Calculated properties

In3AlP3Sb (Pm) was studied in HSE06 hybrid DFT, where its calculated bandgap equals 0.88 eV. Within HISS+SOC, BaGa2Si2 (P-3m1) (on the lattice of BaAl2Si2) is found to have a calculated bandgap of 0.00 eV. Within PET-MAD-S 1.6+D3(BJ) (machine-learned potential), InNaH4 (Cmcm) is found to have a K_0 of 13 GPa. Within optB88-vdW, Cu2MgSiTe4 (I-42m) is found to have a K_0 of 52 GPa. Within r2SCAN+D3(BJ)-ATM, Ag2B2SSe3 (C2) (remark: doubtful: it includes the strain energy of another functional's geometry) is found to have a formation energy from the elements of -0.19 eV per atom. ZnNa2SiTe4 (I-4) was studied in GGA-PBEsol, where its low-frequency dielectric constant equals 11.3. Ga2Na2O2SSe (Pm) (+1% isotropic strain within the (001) plane) was studied in GW (G0W0 from PBE), where its calculated E_g^dir equals 4.067 eV. CdZn3S2Se2 (Amm2) was studied in GW (G0W0 from r2SCAN), where its calculated bandgap equals 2.38 eV. BiKSe2 (R3m) (at 1.5 GPa) was studied in r2SCAN meta-GGA, where its calculated bandgap equals 1.41 eV. In the lab, BiKSe2 (R-3m) shows an optical gap of 1.09 eV (at room temperature, by diffuse reflectance, on a powder). Ni3PtSr2 (R-3m) was studied in r2SCAN meta-GGA, where its mass density equals 8.664 g cm⁻³, its average nearest-neighbor distance equals 2.791 angstrom, its a equals 5.271 angstrom, its lattice constant c equals 13.06 angstrom and its average nearest-neighbor distance at the 6-coordinate Ni site equals 2.642 angstrom. Within PET-OMat-S (machine-learned potential), CdZn3Mg2S2Se4 (P1) (under biaxial strain of -4.5% in the (100) plane, other dimensions fixed) is found to have a total energy per atom referenced to zero strain of 42.12 meV per atom and a mean biaxial stress (tension positive) of -6.702 GPa. NiB (Pnma) was studied in DFT-LDA, where its volume equals 7.7 A^3/atom. In experiments on NiB (Cmcm), the volume is 8.02 Å³/atom (diffraction). Within r2SCAN meta-GGA, W4Zn3CdO16 (P2) (cell parameters taken from MgZn3W4O16) is found to have a calculated bandgap of 3.30 eV. Within DFT-LDA, PbSb2Te4 (R-3m) (remark: doubtful: the gap is so narrow that the bands may be crossed or inverted) is found to have a calculated bandgap of 0.04 eV. AlZr2Y (P4/mmm) was studied in GGA-PBEsol (remark: doubtful), where its ⟨v_F⟩ equals 2.309 10⁵ m/s. Within GAM, hcp V is found to have a calculated bandgap of 0.00 eV. In the lab, V (phase not stated) shows a band gap of 0 eV (metallic, no gap).